Crystal	Symmetry	System	Theory	Remark	Result	experiment
CsAuF6	R-3m	-1% biaxial strain in the (0001) plane	HSE06	-	a-axis lattice constant 8.101 angstrom; unit cell dimension c 8.231 angstrom; ρ 4.727 g/cm³; average nearest-neighbor distance 2.053 angstrom; min. Au–1NN distance 1.895 angstrom; distance from Au to its farthest first-shell neighbor 1.895 angstrom	-
MgGeS3	R-3, no. 148	-	PBEsol	without LO-TO splitting	highest optical phonon frequency at Γ 365 cm⁻¹	-
chalcopyrite AgInSe2	I-42d	-3% uniaxial strain along [110]	HSE06	-	calculated minimum direct band gap 0.983 eV; E_strained − E_unstrained 3.502 meV atom⁻¹; uniaxial stress (tension positive) -1.308 GPa	unstrained AgInSe2 (I-42d): band gap = 1.18 eV
MgTiRhGa	F-43m, no. 216	-	r²SCAN	-	cell volume per atom 14.9 Å³ per atom	-
ScZnRhO4	Imma	+0.75% biaxial strain in the (100) plane	r²SCAN	-	distance from Rh to its farthest first-shell neighbor 2.075 angstrom; relative change in the (100) interplanar spacing -0.688 %	-
ordered Sn0.25Si0.75	P3m1, no. 156	-3% [0001] uniaxial strain, lateral dimensions fixed	GFN1-xTB (tight binding)	-	E_strained − E_unstrained 10.86 meV atom⁻¹; uniaxial stress (tension positive) -4.932 GPa	-
ZrCu2Ga	P63/mmc	-	MACE-MPA-0 (machine-learned potential)	-	GH 53.44 GPa; Young's modulus (Voigt–Reuss–Hill average) 141.1 GPa; C11 199.3 GPa; C12 117.0 GPa; C13 78.20 GPa; C33 230.2 GPa	-
Ca3Se2Te	P-3m1, no. 164	-	r²SCAN	-	hole conductivity effective mass (directional harmonic mean) 0.448 m_e	-
Ba2Y2O5	C2/m	-	r²SCAN	-	calculated minimum direct band gap 3.503 eV	-
SnC6Si	P3m1	-	PET-OMat-S (machine-learned potential)	-	GH 94.36 GPa; Young's modulus (Voigt–Reuss–Hill average) 245.0 GPa; C11 312.1 GPa; C12 117.7 GPa; C13 129.8 GPa; C33 478.6 GPa	-
Sr2BaAl	P4mm	on the lattice of Sr2CaAl	HISS	-	electronic density of states near the Fermi level (within about 0.2 eV) 0.559 states/eV per atom; Fermi-surface average of vF 3.468 10⁵ m/s	-
YInSe2	R3m, no. 160	-	r²SCAN+rVV10+SOC	-	formation enthalpy -1.49 eV atom⁻¹	-
Mg6La4CuAg	Fmm2, no. 42	-	PBEsol	-	formation enthalpy -0.09 eV atom⁻¹	-
Mg2ZnSTe2	Imm2, no. 44	-	MS2	-	calculated bandgap energy 2.09 eV	-
YAuZn2Ge	I4mm, no. 107	-	PBEsol	-	electronic density of states near the Fermi level (within about 0.2 eV) 0.303 states/eV per atom; GH 45.17 GPa; Young's modulus (Voigt–Reuss–Hill average) 117.9 GPa; C11 153.1 GPa; C12 67.10 GPa; C13 74.78 GPa	-
AgCuIn2Te4	I-4, no. 82	-	r²SCAN	without LO-TO splitting	highest optical phonon frequency at Γ 170 cm⁻¹	-
Hf2Nb3V3S12	P1, no. 1	-	MACE-MPA-0 (machine-learned potential)	-	formation enthalpy -0.97 eV atom⁻¹	-
Ga2BN2P	Imm2, no. 44	+2% [001] uniaxial strain, lateral dimensions fixed	N12	-	E_strained − E_unstrained 4.179 meV atom⁻¹; uniaxial stress (tension positive) 6.067 GPa	-
Au2AlAsS4	P1, no. 1	-	LDA	doubtful: it includes the strain energy of another functional's geometry	formation enthalpy -0.29 eV atom⁻¹	-
AgRhSe2	R3m, no. 160	keeping the KRhSe2 lattice	HSE06	-	calculated minimum direct band gap 1.067 eV	-
ZnIn6SiN8	P-42m, no. 111	-	PET-MAD-S 1.6 (machine-learned potential)	-	cell volume per atom 14.1 Å³ per atom	-
HfNb2Ru3	P4/mmm, no. 123	-	r²SCAN	-	formation enthalpy -0.42 eV atom⁻¹	-
ordered Hf0.5Ti0.5VGe	I4mm, no. 107	-	PBEsol+DMFT	-	largest long-lived d-shell local moment in the paramagnetic state 0.203 μB; instantaneous d-shell moment (maximum over sites) 1.857 μB; mass enhancement factor 1.231	-
Rb2AuCuSe2	C2/m	+2% uniaxial strain along [100]	PBEsol	-	cell volume per atom 33.8 Å³ per atom	-
Ba2Cu2Cd2S5	C2/m, no. 12	-	PBEsol	-	me* 0.24 m_e	-
gamma′-TiCo3	-	(001) in-plane biaxial strain of +1.5%	PBEsol	-	cell volume per atom 11.3 Å³ per atom	unstrained TiCo3 (Pm-3m): volume = 11.80 Å³/atom (diffraction)
ordered Mg0.25Cd0.25Zn0.5S	Amm2, no. 38	-	GW (G0W0@r²SCAN)	-	calculated bandgap energy 3.28 eV	-
BaMn2Sn2	I4/mmm	+1.5% shear strain between [100] and [001]	HISS	-	net magnetic moment μ 0.00 μ_B/atom	-
NbAg2Au2	Cm, no. 8	-	vdW-DF2	-	cell volume per atom 19.7 Å³ per atom	-
CoCu5	P4/mmm	-	HSE06	-	electronic density of states near the Fermi level (within about 0.2 eV) 0.315 states/eV per atom; spin polarisation of the electronic states near the Fermi level -23.84 %; maximum site-projected spin moment 2.313 μB	-
TaW2Ga	P4/mmm, no. 123	-	WC	-	cell volume per atom 16.0 Å³ per atom	-
SrMn2Bi2	I4/mmm, no. 139	at 0.5 GPa	r²SCAN+rVV10	-	maximum site-projected spin moment 4.309 μB	-